Computed values

crystal & symmetry & system & experiment & functional & remark & result \\
\hline
rocksalt CdS & Fm-3m & uniaxial ε_[001] = +4.5%, ε$_{⊥}$ = 0 & CdS (F-43m): highest zone-centre phonon 246 cm⁻¹ (film, 4.1 nm, 100 K, in situ resonant Raman) & DFT-HSE06 & without LO-TO splitting & highest optical phonon frequency at Γ 129 cm⁻¹ \\
Be$_{2}$Sn$_{2}$PAs$_{3}$ & C2 & (001) biaxial strain, ε = +3% & - & DFT-PBEsol & - & lowest Γ-point phonon frequency excluding acoustic modes (imaginary reported as negative) 82.27 cm⁻¹ \\
Sc$_{4}$Ti$_{4}$SiGe$_{3}$ & I4mm & - & - & DFT-r2SCAN & - & theoretical density 4.641 g cm⁻³; mean nearest-neighbour distance 2.743 Å; cell length a 5.511 Å; length of lattice vector c 14.55 Å; mean bond length at the Si site for 9-fold coordination 2.771 Å; mean bond length at the Ge site for 9-fold coordination 2.786 Å \\
La$_{4}$N$_{2}$Te$_{3}$ & C2/c & - & - & DFT-HSE06 & without LO-TO splitting & highest optical phonon frequency at Γ 506 cm⁻¹ \\
MgInAlO$_{4}$ & R3m & - & - & r²SCAN50 & - & calculated band gap 7.72 eV \\
RuZn$_{2}$Ge & P6$_{3}$/mmc & - & - & DFT-HSE06 & - & cell volume per atom 15.4 Å3/atom \\
CuAlTe2 & I-42d & -2.4% biaxial strain in the (001) plane, other dimensions held & unstrained CuAlTe2 (I-42d): band gap 2.06 eV (approximate) & GLLB-SC & - & calculated minimum direct band gap 2.849 eV \\
NaAlSe2 & R-3m & - & - & BEEF-vdW & - & bulk modulus B$_{0}$ 48 GPa \\
LaInO & P4/nmm & - & - & DFT-PBEsol & - & average DOS within approximately ±0.4 eV of the Fermi level 0.426 states/eV per atom \\
Ti$_{3}$Cu$_{2}$ & I4/mmm & - & - & vdW-DF2 & - & average DOS within approximately ±0.2 eV of the Fermi level 1.075 states/eV per atom \\
Ca$_{2}$LaTaO$_{6}$ & R-3 & - & - & r²SCAN+SOC & - & calculated minimum direct band gap 4.514 eV \\
Sc$_{2}$S & P4/nmm & - & - & DFT-r2SCAN & - & ΔE$_{f}$ -1.43 eV atom⁻¹ \\
B2 CoFe & Pm-3m & -1% biaxial strain in the (111) plane & unstrained CoFe (Pm-3m): saturation moment per atom 2.5 μB (0 K) & DFT-PBEsol & - & magnetization M 2.24 Bohr magnetons per atom \\
Mg$_{3}$ZnO$_{4}$ & C2/m & - & - & DFT-PBEsol & - & ΔE$_{f}$ -2.43 eV atom⁻¹ \\
Cs$_{2}$K$_{2}$Mg$_{4}$SbP$_{3}$ & I4mm & - & - & DFT-HSE06 & - & cell volume per atom 29.6 Å3/atom \\
In2Si2O7 & C2/m & -0.8% uniaxial strain along [010] & - & TASK & - & calculated minimum direct band gap 4.933 eV \\
BiInO$_{3}$ & Pna2$_{1}$ & - & - & MACE-MPA-0 (machine-learned potential) & - & ΔE$_{f}$ -1.54 eV atom⁻¹ \\
Li$_{2}$MgSiSe$_{3}$S & P1 & - & - & DFT-PBEsol & - & transverse acoustic velocity v$_{T}$ in polycrystalline form 2.146 km/s; Debye temperature from elastic constants 253.6 K \\
Zn$_{4}$Si & I-42m & - & - & PET-OMat-S (machine-learned potential) & - & cell volume per atom 17.8 Å3/atom \\
ZrTaNbRu$_{3}$ & P4mm & - & - & HSE12 & - & average DOS within approximately ±0.2 eV of the Fermi level 0.677 states/eV per atom \\
VAu & Pmma & - & - & DFT-HSE06 & - & average DOS within approximately ±0.2 eV of the Fermi level 0.623 states/eV per atom; average Fermi velocity 3.720 10⁵ m/s \\
Ga$_{2}$TeS & R3m & - & - & r²SCAN+rVV10 & - & m$_{e}$* 0.20 m0 \\
MgHg$_{3}$S$_{4}$ & P3m1 & applied [1-100]–[0001] shear of +2.25% & - & DFT-HSE06 & - & mean nearest-neighbour distance 2.522 Å; shortest Mg–X distance (X in the first shell) 2.463 Å; largest Mg–ligand distance in the first coordination shell 2.494 Å \\
Mg$_{2}$Hf$_{2}$Pd & I4/mmm & - & - & HISS & - & average DOS within approximately ±0.2 eV of the Fermi level 0.851 states/eV per atom \\